Computed values

S (#154), Sb$_\text{S}$, 1 of 27 replaced
functional: HSE06@PBE
remark: doubtful
calculated largest spacing between adjacent energy levels near the Fermi level: 1.488 eV
experimental value: undoped S (Fddd): band gap 2.6 eV (300 K)

In$_{6}$Ga$_{2}$Se$_{5}$S$_{3}$ (#6), Br$_\text{Se}$ (site 1 of 5), with 10% bromine
functional: PBE+D3(BJ)
remark: doubtful: the moment doesn't fit the electron count, so bands are partly filled on this k-mesh
calculated largest spacing between adjacent energy levels near the Fermi level: 0.497 eV
calculated energy gap between occupied and unoccupied states: 0.000 eV

In$_{3}$GaSe$_{3}$S (#156), neutral S$_\text{Se}$ (site 3 of 3), 32 atoms per supercell
functional: HSE06@PBE
calculated largest spacing between adjacent energy levels near the Fermi level: 1.187 eV
calculated energy gap between occupied and unoccupied states: 1.187 eV

Hf$_{2}$Sn$_{3}$S$_{7}$Se$_{3}$ (#156)
functional: SCAN
calculated largest spacing between adjacent energy levels near the Fermi level: 0.819 eV
calculated energy gap between occupied and unoccupied states: 0.819 eV

In$_{3}$Al$_{2}$P$_{4}$As (#8), neutral P$_\text{i}$, 30 atoms per supercell
functional: DFT (LDA)
calculated largest spacing between adjacent energy levels near the Fermi level: 0.709 eV
calculated energy gap between occupied and unoccupied states: 0.000 eV

LaYTa$_{2}$O$_{8}$ (#5)
functional: HSEsol
calculated largest spacing between adjacent energy levels near the Fermi level: 5.576 eV
calculated energy gap between occupied and unoccupied states: 5.576 eV

HfZr$_{3}$O$_{8}$ (#121)
functional: DFT-PBEsol
calculated largest spacing between adjacent energy levels near the Fermi level: 4.135 eV
calculated energy gap between occupied and unoccupied states: 4.135 eV

InGa4PAs4 (Cm), Zn substituting for Ga (site 2 of 4), 8.33% Zn
functional: PBEsol+D3
calculated largest spacing between adjacent energy levels near the Fermi level: 0.232 eV
calculated energy gap between occupied and unoccupied states: 0.000 eV

Ga$_{4}$TeSe$_{2}$S (#156)
functional: HSE06@PBE
calculated largest spacing between adjacent energy levels near the Fermi level: 1.253 eV
calculated energy gap between occupied and unoccupied states: 1.253 eV

rock-salt SrSe (Fm-3m)
functional: DFT-PBE
calculated largest spacing between adjacent energy levels near the Fermi level: 2.251 eV
calculated energy gap between occupied and unoccupied states: 2.251 eV
experimental value: band gap 3.81 eV (NaCl structure, 2 K, indirect, X-Gamma)

K6MnO4 (P63mc), neutral Mn vacancy, 44-atom cell
functional: DFT-HSE06
remark: doubtful
calculated largest spacing between adjacent energy levels near the Fermi level: 1.336 eV

Al$_{4}$P$_{3}$As (#160), S$_\text{As}$, 1 of 4 replaced
functional: PBE+D3(BJ)
calculated largest spacing between adjacent energy levels near the Fermi level: 1.433 eV
calculated energy gap between occupied and unoccupied states: 0.000 eV

proustite (Ag$_{3}$AsS$_{3}$)
functional: HSE06@PBE
calculated largest spacing between adjacent energy levels near the Fermi level: 1.877 eV
calculated energy gap between occupied and unoccupied states: 1.877 eV
experimental value: band gap 2.0 eV (approximate)

InGa3P4 (R3m)
functional: revPBE
calculated largest spacing between adjacent energy levels near the Fermi level: 1.191 eV
calculated energy gap between occupied and unoccupied states: 1.191 eV

MgZnO$_{2}$ (#166), neutral Va$_\text{Mg}$, 32 atoms per supercell
functional: DFT-PBE
remark: doubtful: the moment doesn't fit the electron count, so bands are partly filled on this k-mesh
calculated largest spacing between adjacent energy levels near the Fermi level: 2.239 eV
calculated energy gap between occupied and unoccupied states: 0.000 eV
experimental value: Mg0.5Zn0.5O (alloy): band gap 4.5 eV (film, metastable solid solution)

CdInAlO$_{4}$ (#160), Sn$_\text{Al}$, 1 of 4 replaced
functional: mBJ
calculated largest spacing between adjacent energy levels near the Fermi level: 2.224 eV
calculated energy gap between occupied and unoccupied states: 0.000 eV

HgZnSSe (#160), neutral Va$_\text{Hg}$, 28 atoms per supercell
functional: DFT-PBE
calculated largest spacing between adjacent energy levels near the Fermi level: 0.272 eV
calculated energy gap between occupied and unoccupied states: 0.000 eV

Al$_{5}$PAs$_{4}$ (#8)
functional: DFT-PBE
calculated largest spacing between adjacent energy levels near the Fermi level: 1.446 eV
calculated energy gap between occupied and unoccupied states: 1.446 eV

BiCrO$_{3}$ (#155)
functional: DFT-PBE
calculated largest spacing between adjacent energy levels near the Fermi level: 0.362 eV
calculated energy gap between occupied and unoccupied states: 0.362 eV
experimental value: BiCrO3 (monoclinic distorted perovskite, C2/c): band gap 1.4 eV (powder, soft X-ray emission and absorption)

TiSiN2O (Cc)
functional: DFT-PBEsol
calculated largest spacing between adjacent energy levels near the Fermi level: 2.508 eV
calculated energy gap between occupied and unoccupied states: 2.508 eV

Mg$_{7}$ZnS$_{8}$ (#65), neutral Va$_\text{Mg}$ (site 2 of 4), 32 atoms per supercell
functional: DFT-PBEsol
remark: doubtful: the moment doesn't fit the electron count, so bands are partly filled on this k-mesh
calculated largest spacing between adjacent energy levels near the Fermi level: 2.032 eV
calculated energy gap between occupied and unoccupied states: 0.000 eV

YNbO$_{4}$ (#13)
functional: r2SCANh
calculated largest spacing between adjacent energy levels near the Fermi level: 4.711 eV
calculated energy gap between occupied and unoccupied states: 4.711 eV
experimental value: YNbO4 (C2/c): optical gap 4.1 eV (absorbance spectrum)

In$_{2}$GaAl$_{3}$N$_{6}$ (#156)
functional: r2SCANh
calculated largest spacing between adjacent energy levels near the Fermi level: 2.187 eV
calculated energy gap between occupied and unoccupied states: 2.187 eV

WMoSe4 (P-6m2), Nb substituting for Mo, under -1.2% of biaxial strain in the (0001) plane, 1 in 4
functional: DFT (LDA)
calculated largest spacing between adjacent energy levels near the Fermi level: 0.698 eV
calculated energy gap between occupied and unoccupied states: 0.000 eV
experimental value: Mo0.5W0.5Se2 (monolayer, P63/mmc): optical gap 1.57 eV (monolayer, 300 K, photoluminescence)

Al$_{2}$SeS (#160)
functional: PBE+D3(BJ)
calculated largest spacing between adjacent energy levels near the Fermi level: 1.248 eV
calculated energy gap between occupied and unoccupied states: 1.248 eV

ZrS$_{2}$, two-dimensional crystal
functional: DFT-PBE
calculated largest spacing between adjacent energy levels near the Fermi level: 1.078 eV
calculated energy gap between occupied and unoccupied states: 1.078 eV

HfZrO$_{4}$ (#115), neutral Va$_\text{Hf}$, 24 atoms per supercell
functional: PBE0@PBE
calculated largest spacing between adjacent energy levels near the Fermi level: 3.188 eV
calculated energy gap between occupied and unoccupied states: 2.304 eV
total spin moment per cell: 4 Bohr magnetons
largest local magnetic moment (spin contribution): 0.419 Bohr magnetons

wurtzite CdSe
functional: DFT-PBE
calculated largest spacing between adjacent energy levels near the Fermi level: 0.548 eV
calculated energy gap between occupied and unoccupied states: 0.548 eV
experimental value: band gap 1.74 eV (α, 298 K)

Li$_{2}$NbBiO$_{6}$ (#146)
functional: HSE06@PBE
remark: doubtful
calculated largest spacing between adjacent energy levels near the Fermi level: 2.937 eV

Ga$_{5}$AlP$_{4}$As$_{2}$ (#156), neutral Va$_\text{Ga}$ (site 2 of 5), 36 atoms per supercell
functional: DFT-PBEsol
remark: doubtful
calculated largest spacing between adjacent energy levels near the Fermi level: 0.767 eV

BaLiAgGeSe$_{4}$ (#82), neutral Va$_\text{Li}$, 32 atoms per supercell
functional: DFT-PBE
calculated largest spacing between adjacent energy levels near the Fermi level: 0.884 eV
calculated energy gap between occupied and unoccupied states: 0.000 eV

Sc2H3P3O9 (P63/m)
functional: DFT-PBE
calculated largest spacing between adjacent energy levels near the Fermi level: 4.657 eV
calculated energy gap between occupied and unoccupied states: 4.657 eV